Calculated properties

When Cu2Te [Cmcm] (+2% biaxial strain in the (010) plane) is calculated with rVV10, the mean atomic volume is 21 A^3/atom.

When Zn5Cd2S7 [R3m, #160] is calculated with DFT-r2SCAN, the mean atomic volume is 21 A^3/atom.

When Sn4HfSe10 [P-3m1, #164] is calculated with CHGNet 0.3.0+D3(BJ) (machine-learned potential), the mean atomic volume is 25 A^3/atom.

We ran BEEF-vdW on Rh2Ta [Immm, #71] and found that its mean atomic volume is 16 A^3/atom.

When Sn3Hf2S2Se8 [P3m1, #156] (+4.5% biaxial strain in the (0001) plane) is calculated with r2SCAN+D3(BJ), the mean atomic volume is 27 A^3/atom.

We ran DFT-r2SCAN on CdPb6S7 [I4/mmm, #139] and found that its mean atomic volume is 26 A^3/atom.

When tetragonal YNbO4 [I41/a] (at 4 GPa) is calculated with SevenNet-l3i5 (machine-learned potential), the mean atomic volume is 12 A^3/atom. In the lab, YNbO4 (C2/c) at ambient pressure shows a volume of 12.36 Å³/atom (diffraction).

We ran DFT-r2SCAN on Al3Ni4W [I4/mmm, #139] (+2% uniaxial strain along [001]) and found that its mean atomic volume is 12 A^3/atom.